Computed values

formula  symmetry  case  expt.  functional  remark  calculated E$_{gap}$ [eV]
orthorhombic CdZn$_{3}$Te$_{4}$  Amm2, #38  -  -  hybrid DFT (HSE06)  -  1.87
tetragonal K$_{3}$O$_{4}$F  I4/mmm, #139  -  -  hybrid DFT (HSE06)  -  0.00
rhombohedral Sr$_{4}$Te$_{3}$  R$\bar{3}$m, #166  -  -  hybrid DFT (HSE06)  -  0.00
tetragonal BaSiN$_{2}$  I$\bar{4}$2d, #122  +1.6% biaxial strain in the (110) plane  unstrained BaSiN2 (Cmce): band gap 4.1 eV (powder, diffuse reflectance)  evGW0@r2SCAN  -  3.28
rhombohedral Mg$_{2}$Be$_{3}$S$_{2}$Se$_{3}$  R3m, #160  -  -  BEEF-vdW  -  2.56
rhombohedral MoSTe  R3m, #160  +2% biaxial strain in the (0001) plane, other dimensions held  -  evGW0@r2SCAN  doubtful: the step to a band edge, which was taken from another method's bands, may not hold here  0.75
tetragonal YSc$_{2}$InN  P4/mmm, #123  -  -  AM05  -  0.00
rhombohedral Sr$_{2}$MgAg  R3m, #160  -  -  DFT (r2SCAN)  -  0.00